{"formula": "beta-MoSi2", "sg": "P6222", "measured": "MoSi2 (I4/mmm): volume 13.42 Å³/atom (diffraction)", "xc": "r²SCAN", "volume per atom [Å³/atom]": 13.3}